Computed values

[r2SCAN] Y2O2Te in I4/mmm, Pb_Y, 10% Pb: calculated maximum bandgap in the neighbourhood of the Fermi energy = 1.627 eV, calculated gap between the highest occupied and lowest unoccupied levels = 0.000 eV
[r2SCAN] HfCoNiSi2 in C2/m, Au_Co, 1 in 6 (remark: doubtful): total magnetization of the cell = 5.47 μ_B
[PET-MAD-S 1.6 (machine-learned potential)] matlockite-type BaFI in P4/nmm, (100) surface, 13.8 Å film: specific surface energy = 0.39 J/m2
[r2SCAN] Ni2GeSi (001) surface in P2_1/m, 5.7 Å film: DOS within ~0.2 eV of E_F = 0.453 states/eV per atom
[MACE-MPA-0 (machine-learned potential)] W3MoSe3Te5 in Pm, As substituting for Se (site 1 of 3), 1 in 6 (remark: doubtful: it includes the strain energy of another functional's geometry): substitution energy E_sub = 1.39 eV
[PBE] InVSe4 in P2/m: DOS within ~0.2 eV of E_F = 0.560 states/eV per atom, spin polarisation in the vicinity of the Fermi level = 35.83 %, largest local spin magnetic moment μ_spin = 0.829 μ_B
[HSE06] GaSb (110) surface, 4.3 Å film: ionization energy = 5.21 eV; vs experimental value: ionisation energy = 4.91 eV ((110) face)
[PET-OMat-S (machine-learned potential)] Ba2ZrTiO6 in P4mm, Hf_Ti, 1 in 4: substitution energy E_sub = -1.29 eV
[HSE06] NiBr2, S_Br in a sheet, 1 in 24 (remark: doubtful: the run may have ended in a false, metastable or unconverged electronic or spin state): calculated maximum bandgap in the neighbourhood of the Fermi energy = 1.462 eV, calculated gap between the highest occupied and lowest unoccupied levels = 1.319 eV, largest local spin magnetic moment μ_spin = 1.596 μ_B
[PBEsol] CuCrF4 (100) surface in Cmmm, 6.8 Å film (remark: doubtful): specific surface energy = 0.99 J/m2
[PBE+D3] InGaSe2 in R3m: calculated VBM–CBM gap = 0.33 eV
[PBE] VTiO4 in Cmmm, (010) surface, 6.5 Å film (remark: doubtful: so small a gap may close between the k-points): calculated VBM–CBM gap = 0.04 eV
[AM05] NaCl-type HfC: DOS within ~0.4 eV of E_F = 0.136 states/eV per atom
[HSE06@PBE] PbSnS2 (10-10) surface in R-3m, 8.3 Å film: ionization energy = 4.79 eV
[PBEsol] Co2ZrSi2 (100) surface in I4/mmm, 5.6 Å film: WF = 4.55 eV
[r²SCAN+D3(BJ)-ATM+SOC] Y2PtZn in P4/mmm: DOS within ~0.4 eV of E_F = 0.540 states/eV per atom
[PET-OMat-S (machine-learned potential)] Mg4Cd2P2I5Cl in I4/mmm (remark: doubtful: the cell and its end members may not have kept one structure): ΔH_mix relative to Mg2CdPCl3 (P4/mmm) and Mg2CdPI3 (P4/mmm) = 23.49 meV/atom
[PBE] NiFe in R-3m, (11-20) surface, 4.9 Å film: WF = 3.80 eV
[PET-OMat-S (machine-learned potential)] RuNiGe2 (001) surface in P2_1, 9.5 Å film: specific surface energy = 1.66 J/m2
[r2SCAN] RuSeTe (100) surface in Pmn2_1, 9.8 Å film: E_vac − E_CBM = 4.84 eV
[PBEsol] rock-salt YSb (001) surface, 6.1 Å film: specific surface energy = 0.63 J/m2
[PBEsol] beta-Si3N4 in P63/m, C substituting for N (site 1 of 2), 1 in 24: substitution energy E_sub = 3.74 eV
[WC] TaNb2VO8 in P-1: calculated VBM–CBM gap = 0.00 eV
[HSE06] BiNbTe4 (110) surface in Imma, 8.5 Å film: WF = 4.94 eV